Nb3CoFe2 (P4/mmm) / PBEsol+SOC / density of states within about 0.2 eV of the Fermi level: 0.993 states/eV per atom / largest spin moment on one atom: 1.301 μB / largest orbital moment on one atom, in size: 0.064 μB
trigonal Ga8P4As3Sb (P3m1), ε_[11-20] = +1%, uniaxial / optPBE-vdW / volume: 23.4 Å³ per atom
monoclinic Ca2Bi2O7 (C2/m) / vdW-DF-cx / mean electron effective mass: 0.41 electron masses
tetragonal iron thioindate (I-4) / optB86b-vdW / density of states within about 0.2 eV of the Fermi level: 0.532 states/eV per atom / spin polarisation near the Fermi level: -99.99 % / largest spin moment on one atom: 3.174 μB
triclinic Li2SnI4 (P-1), P-1 ordering / DFT-PBEsol / density: 4.713 g/cm³ / mean distance to the nearest neighbour: 2.962 Å / lattice constant a: 8.151 Å / lattice constant b: 8.242 Å / lattice constant c: 8.617 Å
monoclinic C34H22S4 (C2/m), at 0.5 gigapascals / DD-PBE0 (remark: doubtful: the k-mesh, or the interpolation on it, may be too coarse) / theoretical smallest direct gap: 1.580 eV
triclinic FeCo2NiPd (P1) / WC / net magnetic moment: 1.40 μB per atom
orthorhombic Ti5Ni3Pd3Al (Imm2), at 3 gigapascals / DFT-r2SCAN / volume: 14.0 Å³ per atom
skippenite (Bi2Se2Te) (R-3m) / DFT (LDA) / volume: 29.0 Å³ per atom [experiment: volume 29.43 Å³/atom (diffraction)]
rhombohedral In8Se3 (R-3m), in the Bi8Se3 lattice / r²SCAN+rVV10 / mean distance to the nearest neighbour: 3.013 Å / mean distance from the In site to its first shell of neighbours: 3.202 Å
rhombohedral Ni3AgCu2Au2 (R3m) / DFT-PBEsol / formation energy: 0.11 eV per atom
Se3Te2 (Cc), +1.2% biaxial strain in the (001) plane / MGGAC / mean electron effective mass: 0.52 electron masses
rhombohedral CrV2MoO6 (R3) / DFT-PBEsol / volume: 9.6 Å³ per atom
tetragonal ZrTa2Fe3 (P4/mmm), ISPIN = 1 / DFT-HSE06 / density of states within about 0.4 eV of the Fermi level: 0.419 states/eV per atom / energy relative to the ferromagnetic start: 620.6 meV per Fe atom
tetragonal silicon(IV) sulfide (I4/mcm) / PBEsol+D3(BJ) (remark: doubtful: it relaxed to a cell whose proportions differ from the given one's by over 8%) / volume: 23.4 Å³ per atom [experiment: SiS2 (I-42d): volume 21.34 Å³/atom (diffraction)]
wurtzite lithium bromide / DFT-PBEsol (remark: without LO-TO splitting) / highest zone-center phonon frequency: 335 cm⁻¹ [experiment: LiBr (Fm-3m): highest zone-centre phonon 171 cm⁻¹ (film, 295 K, far-infrared transmission minimum)]
cubic Ti5Ir3 (Im-3m) / WC / density of states within about 0.2 eV of the Fermi level: 0.940 states/eV per atom
orthorhombic AgFeSnSe4 (Imma), under biaxial strain of -1% in the (001) plane / DFT-PBEsol / net magnetic moment: 0.13 μB per atom
tetragonal HfNi2Al5 (I4/mmm) / DFT-PBEsol / volume: 14.2 Å³ per atom
monoclinic Co2InBi2 (P21/m) / WC / theoretical band gap: 0.00 eV
monoclinic K2TaNbO6 (Cm) / DFT-HSE06 (remark: doubtful: it includes the strain energy of another functional's geometry) / formation energy: -2.71 eV per atom
Al2HfVN4 (R3m) / DFT-PBEsol / density of states within about 0.2 eV of the Fermi level: 0.223 states/eV per atom
monoclinic SbAl7P2As6 (Pm) / DFT-r2SCAN / volume: 23.1 Å³ per atom
In2B2N3As (Imm2) / HSEsol / theoretical smallest direct gap: 0.678 eV
hexagonal VNbSe2Te2 (P-6m2) / rev-vdW-DF2 / density: 6.579 g/cm³ / mean distance to the nearest neighbour: 2.654 Å / lattice constant a: 3.508 Å / lattice constant c: 13.19 Å / mean distance from the Nb site to its 6 nearest neighbours: 2.619 Å
orthorhombic TiNbMo5 (Fmm2), ε_[010] = -1%, uniaxial / DFT-r2SCAN / theoretical band gap: 0.00 eV
NaSr2Fe2N3 (C2/c), -4.5% uniaxial strain along [100], other dimensions held / DFT-r2SCAN / mean distance to the nearest neighbour: 2.103 Å / shortest distance from Fe to its first shell of neighbours: 1.854 Å / longest distance from Fe to its first shell of neighbours: 1.917 Å
monoclinic Ti2PtNi (P21/m) / PET-OMat-S (machine-learned potential) / bulk modulus: 165 GPa
hexagonal LaInBi2 (P6/mmm) / MACE-MPA-0 (machine-learned potential) / formation energy: -0.50 eV per atom
orthorhombic Cu2ZnSiS3Te (Amm2), Cm-type order, 42% pairs of dissimilar atoms / DFT-r2SCAN / mean electron effective mass: 0.25 electron masses
cubic FeCo4Pt (F-43m), in the NbCo4Pt lattice / DFT-r2SCAN / density of states within about 0.2 eV of the Fermi level: 0.821 states/eV per atom / spin polarisation near the Fermi level: -65.91 % / shear modulus (Hill average): 60.73 GPa / Young's modulus (Hill average): 162.3 GPa / elastic constant C11: 238.5 GPa / elastic constant C12: 129.1 GPa
tetragonal Pt3Ni (P4/mmm), uniaxially strained by +1.6% along [001], zero transverse strain / vdW-DF-C09 / density of states within about 0.2 eV of the Fermi level: 1.627 states/eV per atom / mean Fermi velocity: 3.108 10⁵ m/s / spin polarisation near the Fermi level: -23.28 % / largest spin moment on one atom: 0.707 μB